Computed values

Q: What does PET-MAD-S 1.6 (machine-learned potential) give for YIn4N5 in I4/m (-1.5% biaxial strain in the (001) plane)?
A: The average volume per atom is 12.8 Å³ per atom.

Task: estimate the r2SCAN result for Sc3AlN4 in C2/m (-0.8% biaxial strain in the (001) plane).
Answer: strain energy per atom 2.062 meV per atom and average in-plane normal stress (+ tensile, − compressive) -3.955 GPa

Task: estimate the GW (G0W0@PBE) result for β-lithium nitride in P63/mmc, hexagonal (+1.5% equibiaxial strain in (10-10)).
Answer: calculated energy gap 2.20 eV
Measurements on unstrained Li3N (P6/mmm) find a band gap of 2.2 eV (300 K).

Task: estimate the HSE06@PBE result for Rb3Ta2NbO9 in P-3m1, trigonal.
Answer: calculated direct gap E_g,dir 3.821 eV

Q: What does PBEsol give for Ni2In in P63/mmc (on the lattice of Cu2In)?
A: The magnetic moment per atom is 0.00 μB per atom.

Task: estimate the PBE result for a two-dimensional structure of HfZrSeS3O2 (biaxial strain ε_∥ = +2%).
Answer: reciprocal of the direction-averaged inverse hole effective mass 0.470 mₑ, strain energy per atom 6.495 meV per atom and average in-plane stress (tensile positive) 2.346 N/m

Task: estimate the r2SCAN result for beta-lead fluoride.
Answer: formation energy from the elements -2.59 eV per atom
In experiments on it, the formation enthalpy is -2.336 eV/atom (β, 298 K).

Task: estimate the BLYP result for WRe3O12 in Pmm2, orthorhombic (remark: doubtful: it includes the strain energy of another functional's geometry).
Answer: formation energy from the elements -1.76 eV per atom

Q: What does LAK give for ordered In0.5Al0.5N in P3m1, trigonal (+0.5% equibiaxial strain in (0001))?
A: The CBM effective mass is 0.19 mₑ.

Task: estimate the PBEsol result for MnFe in P-6m2, hexagonal.
Answer: density of states N(E) averaged over approximately E_F ± 0.2 eV 1.160 states/eV per atom and mean Fermi speed 3.491 10⁵ m/s

Q: What does PBE give for AgCuNiSn in Pmm2, orthorhombic?
A: The lattice parameter along the a axis is 4.470 Å, the unit-cell parameter b is 5.465 Å, the c lattice constant is 5.113 Å, the mass density is 9.275 g cm⁻³, the ⟨d_NN⟩ is 2.686 Å and the minimum first-shell distance around Cu is 2.705 Å.

Task: estimate the PET-OMAD-S (machine-learned potential) result for Ta6CN2 in P312, trigonal.
Answer: second-order elastic constant C44 154.5 GPa, Poisson's ratio (Hill) 0.284, longitudinal wave velocity of the polycrystalline aggregate 5.309 km s⁻¹, polycrystalline shear wave velocity 2.918 km s⁻¹ and Debye characteristic temperature from elastic data 409.2 K

Q: What does PBE give for In2GaAlS6 in P-6m2?
A: The average volume per atom is 21.4 Å³ per atom.

Q: What does PBEsol give for ordered Ta0.5Nb0.5P in Pc, monoclinic (-1% equibiaxial strain in (001))?
A: The average volume per atom is 15.3 Å³ per atom.

Task: estimate the r2SCAN result for SrAg2Si2 in I4/mmm.
Answer: formation energy from the elements -0.31 eV per atom

Q: What does Stillinger-Weber (force field) give for ZnS in P63mc (at 12 GPa, started as wurtzite)?
A: The average volume per atom is 18.2 Å³ per atom.
In experiments on ZnS (P63mc) at ambient pressure, the volume is 19.81 Å³/atom (diffraction).

Task: estimate the PBEsol result for TiTaC2 in P4/mmm, tetragonal.
Answer: lowest zone-center optical phonon frequency (negative if imaginary) 241.0 cm-1

Q: What does PW91 give for CsMn2P2 in I4/mmm, tetragonal (-1.6% equibiaxial strain in (001))?
A: The density of states N(E) averaged over approximately E_F ± 0.2 eV is 0.698 states/eV per atom, the spin polarization ratio near the Fermi energy is -62.61 %, the largest local magnetic moment (spin contribution) is 1.772 μB, the strain energy per atom is 4.186 meV per atom and the average in-plane normal stress (+ tensile, − compressive) is -1.906 GPa.
When CsMn2P2 (I4/mmm) is measured, the ordered moment is 2.94 μB (for Mn, at 3.5 K, by neutron diffraction, on a powder).

Q: What does PET-MAD-S 1.6+D3(BJ) (machine-learned potential) give for Sn3MgO4 in Amm2, orthorhombic (+0.8% equibiaxial strain in (001))?
A: The average volume per atom is 17.7 Å³ per atom.

Q: What does PBEsol give for ScAgS2 in R3m, rhombohedral ([0001]–[11-20] shear strain: +4.5%)?
A: The ⟨d_NN⟩ is 2.482 Å, the minimum first-shell distance around Sc is 2.525 Å and the first-shell Sc bond distance (max.) is 2.623 Å.

Task: estimate the GW (G0W0@PBEsol) result for SiZrO4 in Pmmn.
Answer: calculated direct gap E_g,dir 4.003 eV

Q: What does PBEsol give for ordered InSb0.5As0.5 in F-43m, cubic?
A: The energy relative to the P-4m2 ordering is 3.438 meV per atom.

Q: What does MACE-MPA-0 (machine-learned potential) give for In2AlN3 in P3m1, trigonal?
A: The formation energy from the elements is -0.37 eV per atom.

Task: estimate the PBE result for HfLu in P-6m2, hexagonal.
Answer: formation energy from the elements 0.08 eV per atom

Task: estimate the LDA result for TaTi5C4Si2 in P-3m1, trigonal ([1-100]–[11-20] shear strain: +6.75%).
Answer: density of states N(E) averaged over approximately E_F ± 0.4 eV 0.310 states/eV per atom, strain energy per atom 24.37 meV per atom and tangential stress 9.906 GPa

Q: What does PBEsol give for CoTi in Pm-3m, cubic?
A: The average volume per atom is 12.7 Å³ per atom.

Task: estimate the LAK result for ordered Hf0.75Zr0.25N in Cmmm, orthorhombic.
Answer: density of states N(E) averaged over approximately E_F ± 0.2 eV 0.311 states/eV per atom

Task: estimate the PBE0 result for InB2N2P in P3m1.
Answer: calculated direct gap E_g,dir 1.080 eV

Task: estimate the PBEsol result for Pt3PdGe2Si2 in Pm (+1.6% uniaxial strain along [100]).
Answer: density of states N(E) averaged over approximately E_F ± 0.2 eV 0.248 states/eV per atom, strain energy per atom 1.796 meV per atom and axial stress under uniaxial loading (tensile positive) 2.425 GPa

Task: estimate the rSCAN result for BaSn2PAs in P4mm, tetragonal (remark: doubtful).
Answer: density of states N(E) averaged over approximately E_F ± 0.2 eV 0.400 states/eV per atom

Task: estimate the r2SCAN result for rhombohedral Sb in R-3m (remark: without LO-TO splitting).
Answer: highest phonon wavenumber at q = 0 (without LO–TO splitting) 156 cm-1
Experiment gives Sb (R-3m) a highest zone-centre phonon of 150.1 cm⁻¹ (rhombohedral beta-antimony, Raman microscopy).

Q: What does LDA give for Te3Cl2 in P21/c (remark: doubtful: it includes the strain energy of another functional's geometry)?
A: The formation energy from the elements is -0.39 eV per atom.
When Te3Cl2 (P21/c) is measured, the formation enthalpy is -154 kJ/mol (298 K, e.m.f. of galvanic cells).